{"formula": "cubic ZnS", "case": "at a pressure of 3 GPa", "experimental value": "ZnS (F-43m) at ambient pressure: volume = 19.84 Å³/atom (diffraction)", "xc": "WC", "atomic volume [Å^3/atom]": 18.6}
{"formula": "ordered Sc0.5Ga0.5N", "sg": "P-4m2", "case": "cell parameters taken from ScAlN2", "xc": "GW (G0W0 from PBEsol)", "calculated band-gap energy [eV]": 3.16}
{"formula": "TiWN", "sg": "P4/nmm", "xc": "PET-MAD-S 1.6 (machine-learned potential)", "lowest ω_opt(Γ) (< 0 if imaginary) [1/cm]": 77.00}
{"formula": "ordered In0.5Al0.5P", "sg": "P-4m2", "experimental value": "In0.5Al0.5P (alloy, F-43m): smallest direct gap = 2.69 eV (film, 5 K)", "xc": "PBE+D3(BJ)", "calculated direct gap Eg,dir [eV]": 1.825}
{"formula": "zinc-blende Si0.5Ge0.5", "sg": "F-43m", "xc": "PBEsol", "atomic volume [Å^3/atom]": 21.5}
{"formula": "CuNiAl2", "sg": "Fm-3m", "xc": "LDA", "remark": "without LO-TO splitting", "top zone-centre optical mode [1/cm]": 325}
{"formula": "HfNiGe", "sg": "F-43m", "case": "-3.6% (001) biaxial strain", "xc": "PBE", "direction-averaged hole mass mh (harmonic mean) [m_e]": 0.487, "ΔE vs. the undeformed cell [meV/atom]": 39.73, "⟨σ∥⟩ (tension positive) [GPa]": -11.22}
{"formula": "Os", "sg": "P63/mmc", "case": "at 1.5 GPa", "xc": "PBEsol", "product of resistivity and electron mean free path in the ab plane [10⁻¹⁶ Ω m²]": 6.368, "product of resistivity and electron mean free path along the c direction [10⁻¹⁶ Ω m²]": 4.305}
{"formula": "hexagonal diamond Si", "sg": "P63/mmc", "experimental value": "Si (Fd-3m): bulk modulus = 97.8 GPa", "xc": "PBEsol", "incompressibility [GPa]": 94}
{"formula": "cubic antiperovskite Ca3NSb", "case": "+2.4% uniaxial deformation along [001]", "xc": "PBEsol", "longitudinal wave velocity of the polycrystalline aggregate [km/s]": 5.794, "polycrystalline transverse sound velocity [km/s]": 3.686, "Debye temperature from elastic wave velocities [K]": 427.4}
{"formula": "LaAuSb2", "sg": "P4/nmm", "xc": "revTPSS", "remark": "doubtful: the k-mesh, or the interpolation on it, may be too coarse", "mean density of states in a window of roughly ±0.2 eV centred on EF [states/eV per atom]": 0.284}
{"formula": "Ba", "sg": "Im-3m", "experimental value": "volume = 62.50 Å³/atom (5 K, diffraction)", "xc": "r2SCAN", "atomic volume [Å^3/atom]": 65.1}